First-principles data

| Compound | Symmetry | System | Theory | Remark | Result | experimental value |
|---|---|---|---|---|---|---|
| Cd6S5Se | Cm | neutral Cd vacancy (site 3 of 6), 36-atom cell | WC | doubtful: the moment doesn't fit the electron count, so bands are partly filled on this k-mesh | calculated widest gap near the Fermi level 0.964 eV; calculated gap between filled and empty levels 0.000 eV | - |
| RbAlS2 (rubidium aluminum sulfide) | C2, no. 5 | - | hybrid DFT (HSE06) | - | calculated widest gap near the Fermi level 4.285 eV; calculated gap between filled and empty levels 4.285 eV | - |
| Sc2In2Al3N7 (scandium indium aluminum nitride) | R-3m, no. 166 | - | PBE0 | - | calculated widest gap near the Fermi level 3.311 eV; calculated gap between filled and empty levels 3.311 eV | - |
| YCrO4F | C2/m | - | hybrid DFT (HSE06) | - | calculated widest gap near the Fermi level 3.926 eV; calculated gap between filled and empty levels 3.926 eV | - |
| Sc2H2ClBr3 | P3m1, no. 156 | Te_Br defect (site 3 of 3), substitution level 1/12 | rVV10 | doubtful: the moment doesn't fit the electron count, so bands are partly filled on this k-mesh | calculated widest gap near the Fermi level 1.777 eV; calculated gap between filled and empty levels 0.000 eV | - |
| Cd2Hg2SeTe3 | P-4m2, no. 115 | Al_Hg defect, 25% Al doping | DFT (r2SCAN) | - | calculated widest gap near the Fermi level 0.385 eV; calculated gap between filled and empty levels 0.000 eV | - |
| BaBr2F8 | I-4, no. 82 | Cl_F defect (site 2 of 4), substitution level 1/32 | WC | - | calculated widest gap near the Fermi level 2.998 eV; calculated gap between filled and empty levels 2.998 eV | - |
| CaCuF5 (calcium copper fluoride) | C2/c, no. 15 | Sc_Ca defect, substitution level 1/4 | hybrid DFT (HSE06) | not the ground state | calculated widest gap near the Fermi level 2.958 eV; calculated gap between filled and empty levels 0.780 eV; net spin moment of the cell 7 μB; largest spin moment on one atom 1.315 μB | - |
| Cd2Hg3Zn2Te7 (cadmium mercury zinc telluride) | Cm, no. 8 | neutral V_Te defect (site 3 of 7), calculated in a cell of 42 atoms | HISS | - | calculated widest gap near the Fermi level 0.862 eV; calculated gap between filled and empty levels 0.862 eV | - |
| Ca2VN3 | Cmc21 | neutral N vacancy (5-fold site), 36-atom cell | HSE12s | doubtful | calculated widest gap near the Fermi level 1.688 eV | - |
| B1 ZnO | - | Pt_Zn defect, substitution level 1/27 | HISS | - | calculated widest gap near the Fermi level 2.502 eV; calculated gap between filled and empty levels 2.502 eV | undoped ZnO (phase not stated): band gap 3.2 eV (probably optical gap) |
| RbKSr2I6 (rubidium potassium strontium iodide) | R3, no. 146 | Te_I defect (site 1 of 2), substitution level 1/18 | DD-RSH-CAM | doubtful | calculated widest gap near the Fermi level 3.001 eV | - |
| GaAl2PAs2 | P3m1, no. 156 | - | hybrid DFT (HSE06) | - | calculated widest gap near the Fermi level 1.925 eV; calculated gap between filled and empty levels 1.925 eV | - |
| bixbyite In2O3 | Ia-3, no. 206 | Sb_In defect (site 1 of 2), substitution level 1/16 | hybrid DFT (HSE06) | - | calculated widest gap near the Fermi level 1.557 eV; calculated gap between filled and empty levels 1.340 eV | undoped In2O3 (Ia-3): band gap 2.62 eV (single crystal, indirect forbidden, optical absorption) |
| K2MnSe2 (potassium manganese selenide) | Ibam, no. 72 | Cu_Mn defect, substitution level 1/6 | DFT (LDA) | not the ground state | calculated widest gap near the Fermi level 0.689 eV; calculated gap between filled and empty levels 0.000 eV | - |
| Hf2Sn2S7Se | P3m1, no. 156 | Pb_Sn defect (next to 6 S), substitution level 1/6 | SCAN+rVV10 | - | calculated widest gap near the Fermi level 0.610 eV; calculated gap between filled and empty levels 0.610 eV | - |
| Cs3Bi2Br9 perovskite | - | Cl_Br defect (next to 1 Bi), substitution level 1/18 | HSEsol | doubtful: the cells may differ in a second way, such as a distortion that only some of them made, so their differences needn't come from the stated change | calculated widest gap near the Fermi level 3.300 eV; calculated gap between filled and empty levels 3.300 eV | undoped Cs3Bi2Br9 (trigonal layered perovskite derivative, P-3m1): optical gap 2.6 eV (powder, UV-vis diffuse reflectance) |
| cubic BaF2 | Fm-3m | neutral He interstitial, 24-atom cell | hybrid DFT (HSE06) | - | calculated widest gap near the Fermi level 8.829 eV; calculated gap between filled and empty levels 8.829 eV | undoped BaF2 (cubic fluorite, Fm-3m): band gap 11.0 eV |
| GeS2 | Fdd2 | Sn substituting for S (site 1 of 3), 1 in 24 | DFT (LDA) | - | calculated widest gap near the Fermi level 1.711 eV; calculated gap between filled and empty levels 1.711 eV | undoped GeS2 (phase not stated): band gap 3.4 eV |
| CaPb4S5 (calcium lead sulfide) | Immm, no. 71 | - | WC | - | calculated widest gap near the Fermi level 0.822 eV; calculated gap between filled and empty levels 0.822 eV | - |
| CdHg3ZnTe5 (cadmium mercury zinc telluride) | Cm, no. 8 | neutral V_Te defect (site 2 of 5), calculated in a cell of 30 atoms | ωB97X | - | calculated widest gap near the Fermi level 4.622 eV; calculated gap between filled and empty levels 4.622 eV | - |
| La3CuSnS7 (lanthanum copper tin sulfide) | P63, no. 173 | Zn_Cu defect, substitution level 1/4 | DFT (r2SCAN) | - | calculated widest gap near the Fermi level 1.649 eV; calculated gap between filled and empty levels 0.000 eV | - |
| keatite (SiO2) | - | As_Si defect (site 1 of 2), substitution level 1/12 | DD-PBE0 | doubtful | calculated widest gap near the Fermi level 5.257 eV | undoped SiO2 (α-quartz, P3121): band gap 8.9 eV |
| AgC4N3 | Cm, no. 8 | - | r2SCANh | - | calculated widest gap near the Fermi level 4.456 eV; calculated gap between filled and empty levels 4.456 eV | - |
| LaAgSeTe | R-3m, no. 166 | N_Se defect, substitution level 1/8 | hybrid DFT (HSE06) | - | calculated widest gap near the Fermi level 2.231 eV; calculated gap between filled and empty levels 0.000 eV | - |
| NaBaCoH6 (sodium barium cobalt hydride) | F-43m, no. 216 | Ca_Ba defect, substitution level 1/4 | r2SCAN+rVV10 | - | calculated widest gap near the Fermi level 2.439 eV; calculated gap between filled and empty levels 2.439 eV | - |
| MgSiO3 post-perovskite | Cmcm | Ge substituting for Si, 1 in 6 | DD-r2SCANH | - | calculated widest gap near the Fermi level 8.157 eV; calculated gap between filled and empty levels 8.157 eV | undoped MgSiO3 (enstatite, Pbca): band gap 8.8 eV (300 K, normal-incidence specular reflectance) |
| Na2FeBr4 (sodium iron bromide) | Cmmm, no. 65 | Te_Br defect (4-fold site), substitution level 1/16 | hybrid DFT (HSE06) | doubtful: this method may have relaxed the cell to another structure than the given one | calculated widest gap near the Fermi level 1.807 eV; calculated gap between filled and empty levels 1.807 eV; largest spin moment on one atom 3.847 μB | - |
| Ga7AlN6P2 | Pm, no. 6 | neutral O_i defect, calculated in a cell of 32 atoms | HISS | doubtful | calculated widest gap near the Fermi level 1.244 eV | - |
| Ag2CdP2S6 | - | neutral P_Ag defect in a sheet, calculated in a cell of 33 atoms | hybrid DFT (HSE06) | - | calculated widest gap near the Fermi level 2.008 eV; calculated gap between filled and empty levels 2.008 eV | - |
| B4PAsSb2 | Pmm2, no. 25 | Si_As defect, substitution level 1/8 | DFT (r2SCAN) | - | calculated widest gap near the Fermi level 0.345 eV; calculated gap between filled and empty levels 0.000 eV | - |
| KAgRuF6 | P312 | neutral K interstitial, 27-atom cell | hybrid DFT (HSE06) | doubtful | calculated widest gap near the Fermi level 1.543 eV | - |